C₈H₁₂P₄ (P1̄); r²SCAN+D3(BJ); mean atomic volume: 12.4 Å3/atom
SrZrSbPO8 (Cm); HSE06 hybrid DFT; mean atomic volume: 15.3 Å3/atom
C2 Cl4 (P2₁/c), at 2 gigapascals; HSE06+D3; mean atomic volume: 20.3 Å3/atom
F6 In1 Ir1 (R3̄); DFT (PBEsol); mean atomic volume: 13.3 Å3/atom
Ni3 Pd3 Pt2 (R3m); DFT (PBEsol); mean atomic volume: 13.3 Å3/atom
Ga1 Hf2 O6 Rb1 (P4/mmm); r2SCAN meta-GGA; mean atomic volume: 14.4 Å3/atom
As1 Ca1 Mg1 P1 Sr1 (Cmc2₁), biaxial ε∥ = +1.2%, (100) plane; HSE06 hybrid DFT; mean atomic volume: 26.4 Å3/atom
Br1 Cl1 I2 N4 Zr4 (Fmm2); rev-vdW-DF2; mean atomic volume: 22.6 Å3/atom
Cr1 Ge1 V6 (Pm3̄), uniaxial strain ε = +1.2% along [001]; DFT (PBEsol); mean atomic volume: 12.8 Å3/atom
CsKNa2Zn4P4 (I4mm); N12; mean atomic volume: 22.5 Å3/atom
C3H5ClN2Se (P21/c); r²SCAN+D3(BJ); mean atomic volume: 12.7 Å3/atom
K2MgIBr3 (Immm), at 1.5 GPa; r2SCAN meta-GGA; mean atomic volume: 33.4 Å3/atom
Mg6 Pt1 Rh2 (P3̄m1); DFT (PBEsol); mean atomic volume: 16.5 Å3/atom
alpha-carbon tetrafluoride (C2/c), biaxial ε∥ = +1%, (001) plane; HSE06+D3; mean atomic volume: 13.6 Å3/atom [observed: unstrained CF4 (C2/c): volume 13.28 Å³/atom (diffraction)]
BC8 silicon, uniaxial strain ε = -3% along [110]; r2SCAN meta-GGA; mean atomic volume: 18.0 Å3/atom [observed: unstrained Si (Ia-3): volume 18.26 Å³/atom (diffraction)]
Mo1 Ni2 Si4 Zr1 (P4mm); PET-OMat-S (machine-learned potential); mean atomic volume: 14.2 Å3/atom